Simulation summary

formula, symmetry, system, theory, remark, result, lab value
Ge₅SSeTe₃, No. 8, "ε_[010] = +1%, uniaxial", PET-OMat-S (machine-learned potential), -, "strain energy 0.356 meV atom⁻¹; σ (uniaxial, tension positive) 0.463 GPa", -
ordered Sn₀.₂₅Si₀.₂₅Ge₀.₅, No. 160, "ε_[0001] = +2.4%, uniaxial", PET-MAD-S 1.6 (machine-learned potential), -, average volume per atom 25 Å^3/atom, -
CaPbTi₂O₆, No. 25, -, PBEsol, doubtful, lattice constant c 4.425 Å, -
In4NPAs2, P1, P1 order with 58% unlike pairs, PBE, doubtful: it relaxed to a cell whose proportions differ from the given one's by over 8%, ΔHf 0.0 eV/atom, -
TiTaNi₂Si₄, No. 10, -, PBE, -, a-axis length 4.505 Å; b 3.459 Å; lattice constant c 7.059 Å; density 6.922 g/cm3; ⟨dNN⟩ 2.440 Å; β angle of the conventional unit cell 90.24 deg, -
TaNb₂P₃, No. 139, -, SevenNet-l3i5 (machine-learned potential), doubtful: it relaxed to a cell whose proportions differ from the given one's by over 8%, ΔHf -0.7 eV/atom, -
NaLaHf₂O₆, No. 121, ε_biax = +1% in the (110) plane, r²SCAN, -, a-axis length 5.666 Å; lattice constant c 8.322 Å; density 7.643 g/cm3; ⟨dNN⟩ 2.166 Å; minimum distance from O to its nearest neighbors 2.058 Å; d_max from O to its first coordination shell 2.084 Å, -
WCu, Pm-3m, -, LAK, -, average volume per atom 14 Å^3/atom, -
ordered Hf₀.₂₅Ti₀.₇₅O₂, No. 12, ε_biax = +3.6% in the (001) plane, PET-OMat-S (machine-learned potential), -, strain energy 27.61 meV atom⁻¹; average in-plane stress (tensile positive) 10.97 GPa, -
ordered Mg₀.₄Zn₀.₆O, No. 160, ε_biax = -3% in the (101̄0) plane, rigid-ion Morse (force field), -, strain energy 10.97 meV atom⁻¹; average in-plane stress (tensile positive) -4.868 GPa, -
CsVMo₂O₈, No. 164, sheared by +4.5% between the [112̄0] and [0001] axes, PBEsol, -, highest spin magnetic moment among all atomic sites 1.516 μ_B; strain energy 2.100 meV atom⁻¹; tangential stress 0.783 GPa, -
ZrW₂MoN₄, No. 10, -, SevenNet-0 (machine-learned potential), -, average volume per atom 11 Å^3/atom, -
rock salt scandium bismuthide, -, -, PBEsol, -, electronic density of states near the Fermi level (within about 0.2 eV) 0.202 states/eV per atom; average Fermi velocity 6.072 10⁵ m/s, -
CdZrO₃ (cadmium zirconate), No. 161, "+3% strain along the [11̄00] axis, no transverse cell relaxation", HSE06@PBE, -, calculated band gap 3.9 eV, -
InGaSeTe, No. 127, -, MACE-MPA-0 (machine-learned potential), -, maximum zone-centre vibrational frequency of the computational cell 235.4 cm⁻¹; energy relative to the ordered Fmmm structure -6.433 meV atom⁻¹, -
NaLi3H4, Pmmm, "+1.5% biaxial strain in the (100) plane, other dimensions held", PBE, -, orientationally averaged effective hole mass (harmonic average) 0.679 m_e; strain energy 0.869 meV atom⁻¹; average in-plane stress (tensile positive) 1.254 GPa, -
ordered Al₁.₅Ga₀.₅O₃, No. 148, ε_biax = -2% in the (0001) plane, PBE+D3(BJ), -, calculated band gap 5.1 eV, "Al1.5Ga0.5O3 (alloy, R-3c): band gap 7.88 eV (film, XPS energy-loss onset)"
Sb₂SeTe₂, -, "free-standing 2D crystal, biaxially strained in plane by -3%", PBE+D3(BJ), -, calculated minimum direct band gap 0.918 eV, -
TiTaC₂, No. 123, -, PBEsol, -, average volume per atom 10 Å^3/atom, -
Mo2SeTe3, P-6m2, -, rev-vdW-DF2, -, average volume per atom 24 Å^3/atom, -
Ti₃SiC₄, No. 215, -, PBEsol, -, calculated band gap 0.6 eV, -
Hg4ZnS2Se3, Imm2, -, PET-OMat-S+D3(BJ) (machine-learned potential), -, lowest zone-center optical phonon frequency (negative if imaginary) 12.57 cm⁻¹, -
AlN (aluminum nitride), No. 187, -, LDA, -, average volume per atom 11 Å^3/atom, AlN (P63mc): volume 10.43 Å³/atom (diffraction)
Nb₂Si₃C₅, No. 160, -, revTPSS, -, electronic density of states near the Fermi level (within about 0.2 eV) 0.238 states/eV per atom, -
GaAlAsSb, R3m, +2% biaxial strain in the (10-10) plane, PBEsol, -, strain energy 7.529 meV atom⁻¹; average in-plane stress (tensile positive) 2.352 GPa, -
theta-alumina, No. 12, -, MACE-MPA-0 (machine-learned potential), -, average volume per atom 10 Å^3/atom, volume 9.37 Å³/atom (diffraction)
Ba3SrNb2O9, P-3m1, -1% uniaxial strain along [0001], PBEsol, -, average volume per atom 15 Å^3/atom, unstrained Ba3SrNb2O9 (P63/mmc): volume 16.33 Å³/atom (diffraction)
ScFe₃Mn₃Sn₆, No. 183, "+1.5% (0001) biaxial strain, out-of-plane dimension fixed", PBE, -, magnetic moment per atom 1.1 μB/atom, -
Ti3PtSi4, Pm, -, SCAN, doubtful: it includes the strain energy of another functional's geometry, ΔHf -0.6 eV/atom, -
rock salt cadmium sulfide, -, -, HSE06@PBE, -, calculated minimum direct band gap 2.487 eV, CdS (P63mc): band gap 2.4 eV (bulk)
ScTaO₄ (scandium tantalate), No. 36, ε_biax = +2% in the (001) plane, SevenNet-l3i5 (machine-learned potential), -, average volume per atom 13 Å^3/atom, -
ZrSi (zirconium monosilicide), No. 65, initial symmetry Pmm2, MACE-MPA-0 (machine-learned potential), -, average volume per atom 18 Å^3/atom, ZrSi (Cmcm): volume 17.49 Å³/atom (diffraction)